DFT results

1. Ge1 P1 Te2 Y4 (Cmmm): PBEsol formation energy -1.3 eV per atom
2. Hf1 Lu1 Mn1 Ni2 (Pmmn), (2+2) SL: PET-OMat-S (machine-learned potential) bulk modulus 102 GPa
3. vanadium antimonide (P6/mmm): r2SCAN-L density of states within about 0.4 eV of the Fermi level 0.833 states/eV per atom
4. Hf4Ir3Rh3 (Cmmm), 1 + 1 superlattice: PBEsol density of states within about 0.4 eV of the Fermi level 0.691 states/eV per atom
5. Fe1 Pt1 Ru1 (I4mm): r²SCAN (remark: not the ground state; doubtful) density of states within about 0.4 eV of the Fermi level 1.003 states/eV per atom, spin polarisation near the Fermi level 1.14 %, largest spin moment on one atom 3.031 μB
6. copper cadmium germanium sulfide (I-42m): PBEsol calculated band gap 0.4 eV; vs measured: Cu2CdGeS4 (orthorhombic wurtzite-like, Pmn21): band gap = 2.05 eV (quoted from earlier experiment)
7. Mo2 Ni1 Pt1 (Pmm2), (1+1) SL: r²SCAN formation energy -0.1 eV per atom
8. In3 Ni2 (P-3m1): HISS calculated band gap 0.0 eV
9. Te2As2S, sheet, two layers, parallel, Te over Te: r2SCAN+rVV10 calculated band gap 0.9 eV
10. Cd1 N1 Y3 (P4/mmm): HSE06 calculated band gap 0.0 eV
11. Fe4 K1 Rb1 Se4 (P4/nmm), (2+2) SL: PET-OMat-S (machine-learned potential) formation energy -0.5 eV per atom
12. NaCl-type tin selenide: PBEsol calculated band gap 0.0 eV; vs measured: SnSe (phase not stated): band gap = 0.9 eV (indirect, bulk)
13. Ga4 Nd1 Sb2 Y1 (P4/mmm), (1+1) SL: SevenNet-l3i5 (machine-learned potential) volume 23 Å³ per atom
14. Ag1 Ga3 P2 Se2 (P-4m2): SCAN calculated band gap 0.9 eV
15. Au2 Mn1 Rh1 S4 (P2/c), (2+2) SL: HISS (remark: doubtful: the cell isn't fully relaxed) calculated band gap 0.0 eV
16. W2Ag2CuAl3 (P4mm): EAM (force field) volume 16 Å³ per atom